LiBr·H2O (Cmcm): calculated and measured properties

Formation energy: calculated: PBE+D3 -1.37 eV/atom; GGA-PBEsol -1.368 eV/atom; r2SCAN+rVV10 -1.374 eV/atom; SevenNet-0 (machine-learned potential) -1.335 eV/atom; r²SCAN -1.357 eV/atom | experiment: -662.4 kJ/mol for LiH2BrO, or -1.373 eV/atom (formation enthalpy, powder, 298.15 K, National Bureau of Standards evaluation of thermochemical measurements)
Volume: calculated: PBE+D3 12.42 Å³/atom; PET-OMat-S (machine-learned potential) 12.89 Å³/atom; GGA-PBEsol 12.23 Å³/atom; r²SCAN 12.68 Å³/atom; r2SCAN+rVV10 12.37 Å³/atom; SevenNet-0 (machine-learned potential) 13.14 Å³/atom | experiment: 12.80 Å³/atom (diffraction)